Computed values

Within r2SCAN, from the Fermi surface, monoclinic TcRu$_{3}$Ge$_{4}$ (P2$_{1}$, monoclinic) is found to have an average unscreened plasma frequency of 1.79 eV.
rhombohedral SiI$_{3}$ (disilicon hexaiodide) (R$\bar{3}$, rhombohedral) was studied in r2SCAN+D4, where its density ρ equals 4.00 g/cm^3 and its signed distance to the hull of all other phases (positive above) equals -18 meV/atom.
KZnSb (P63/mmc) was studied in r2SCAN+rVV10, where its m*$_{DOS}$,e equals 0.19 m_0, its smallest principal value of the conduction-band effective mass tensor equals 0.07 m_0, its largest principal value of the conduction-band effective mass tensor equals 1.19 m_0, its interband spacing to the next-higher band at the electron band edge equals 0.04 eV, its DOS effective mass m$_{d}$* for holes equals 0.88 m_0 and its hole effective mass in the lightest direction equals 0.23 m_0.
Within hybrid DFT (HSE06), tetragonal PbHfO$_{3}$ (lead hafnium oxide) (P4/mbm, tetragonal) is found to have an atomic volume of 13.9 Å3/atom. When PbHfO3 (Pbam) is measured, the volume is 13.97 Å³/atom (diffraction).
monoclinic Ca$_{2}$ScTaO$_{6}$ (P2$_{1}$/c, monoclinic) was studied in DFT (r2SCAN), where its density ρ equals 5.48 g/cm^3, its signed distance to the hull of all other phases (positive above) equals -31 meV/atom and its E$_{coh}$ per atom equals 6.82 eV atom⁻¹.
Within DFT (r2SCAN), hexagonal Ti$_{4}$AlPN$_{2}$ (P$\bar{6}$m2, hexagonal) is found to have a phonon-limited resistivity at 300 K along the most conductive direction (r2SCAN) of 24.36 μΩ-cm, a ratio of the largest to the smallest principal resistivity calculated with r2SCAN of 1.07, a phonon-limited resistivity at 77 K from the Ziman formula (r2SCAN) of 1.41 μΩ-cm, a r2SCAN phonon-limited TCR at 300 K of 0.454 % per K, a τ$_{Drude}$ (300 K, r2SCAN) of 23.6 fs and an intraband plasma energy at the r2SCAN level of 2.89 eV.
tetragonal LiAl$_{2}$H (P4/nmm, tetragonal) was studied in DFT (r2SCAN), where its atomic volume equals 12.8 Å3/atom.
Within DFT-PBEsol, tetragonal CuSiP$_{2}$ (I$\bar{4}$2d, tetragonal) is found to have a mean linear thermal expansion coefficient at 300 K (full QHA, PBEsol) of 3.1 10⁻⁶/K and a magnitude ratio of negative to positive mode contributions to the CTE at 300 K (PBEsol) of 51 %.
orthorhombic K$_{3}$NpO$_{4}$(OH)$_{2}$ (Pccn, orthorhombic) was studied in harmonic phonons in HSE06 (as a correction to r2SCAN's), where its HSE06 mean force constant of Np equals 977 N/m and its HSE06 rms displacement of Np along one axis at 298 K equals 0.095 Å.
Within r2SCAN+rVV10, cubic Rb$_{2}$LiIrH$_{6}$ (Fm$\bar{3}$m, cubic) is found to have a net magnetization of 0.00 μB/atom.
orthorhombic Li$_{5}$OBr$_{3}$ (Immm, orthorhombic) was studied in DFT (r2SCAN), where its density ρ equals 3.24 g/cm^3 and its E$_{coh}$ per atom equals 3.43 eV atom⁻¹.
Within DFT (r2SCAN), rhombohedral Li$_{5}$Hg$_{3}$ (R$\bar{3}$m, rhombohedral) is found to have a solar absorptivity of a planar surface of 19 %, a plasmonic quality factor −ε$_{1}$/ε$_{2}$ at 633 nm of 1.40, an optical reflectivity at a wavelength of 633 nm of 78 %, a visible light transmittance of a film 10 nm thick of 30 %, a variation of reflectance R with polarisation at 633 nm of 2 points and a principal plasma energy ratio ħω_p,mid/ħω_p,max of 1.
tetragonal SrHF (strontium hydride fluoride) (P4/nmm, tetragonal) was studied in hybrid DFT (HSE06), where its calculated minimum direct band gap equals 4.03 eV.
cubic NaTaXe$_{2}$Cl$_{6}$ (Fm$\bar{3}$m, cubic) was studied in r2SCAN+rVV10, where its atomic volume equals 30.2 Å3/atom.
Within an independent-particle absorption spectrum (r2SCAN, shifted to HSE06's gap), rhombohedral lanthanum aluminum oxide (R$\bar{3}$c, rhombohedral) is found to have an IPA optical dielectric constant of 4.09, a static birefringence Δn (IPA) of 0.012, a static refractive index in the independent-particle approximation of 2.02, a double refraction at 589 nm (if that is longer than the direct-gap wavelength) of 0.012, an index of refraction at λ = 589 nm (if hν is below the direct bandgap) of 2.05 and a spread in the absorption edge across light polarizations of 0.13 eV. Experimentally, LaAlO3 (R-3c) has an electronic permittivity of 4.51 (perovskite, single crystal, FTIR reflectivity with factorized TO-LO fit) and a refractive index of 2 (at 1240 nm, spectroscopic ellipsometry).
rhombohedral CsGeF$_{3}$ (R3m, rhombohedral) was studied in hybrid DFT (HSE06), where its calculated minimum direct band gap equals 5.18 eV, its density ρ equals 3.85 g/cm^3 and its signed distance to the hull of all other phases (positive above) equals 90 meV/atom.
Within r2SCAN+rVV10, β-LiPb is found to have a formation enthalpy of -0.31 eV atom⁻¹. Experiment gives it a formation enthalpy of -61.2 kJ/mol (β-brass type, 298 K).
Within DFT (r2SCAN), tetragonal Ba$_{2}$FeNbO$_{6}$ (barium ferroniobate) (P4/mmm, tetragonal) (remark: or more) is found to have a largest principal value of the conduction-band effective mass tensor of 50 m_0 and an effective hole mass m$_{h}$* along the direction of largest mass of 50 m_0.
monoclinic BiGaO$_{3}$ (Pc, monoclinic) was studied in DD-r2SCANH with spin-orbit coupling, where its difference between the lowest direct and fundamental band gaps (E$_{dir}$ − E$_{g}$) in DD-r2SCANH equals 0.18 eV.
RbBiW2O8 (C2/c) was studied in r2SCAN+rVV10, where its net magnetization equals 0.00 μB/atom.
BHS2 (Cc) was studied in time-dependent LDA, where its main EELS peak energy (TDDFT) equals 21.8 eV.
tetragonal Hg$_{2}$AlF$_{5}$·2H$_{2}$O (I4cm, tetragonal) was studied in r2SCAN+rVV10, where its atomic volume equals 11.0 Å3/atom.
Within Boltzmann equation in PET-MAD, on a structure that the potential relaxed and DFT didn't, tetragonal La$_{2}$ZnO$_{2}$S$_{2}$ (P4$_{2}$/nmc, tetragonal) (temperature: 300) is found to have a coherence fraction κ$_{C}$/κ$_{L}$ at 300 K (MLIP, BTE) of 2 %, a relative contribution of four-phonon processes to the scattering of heat-carrying modes at 300 K, from the Boltzmann transport equation with a machine-learned potential of 5 % and a phonon MFP at 50% of cumulative κ$_{L}$ at 300 K from the Boltzmann transport equation with an MLIP of 19.6 nm.
Within at 0 K, r2SCAN, Rb2WO2F4 (Cm) is found to have a largest component of the clamped Pockels tensor of 2.16 pm/V, a clamped (n³r)_max of 7.9 pm/V and a maximum clamped n³r/ε (ε along the applied field) of 1.22 pm/V.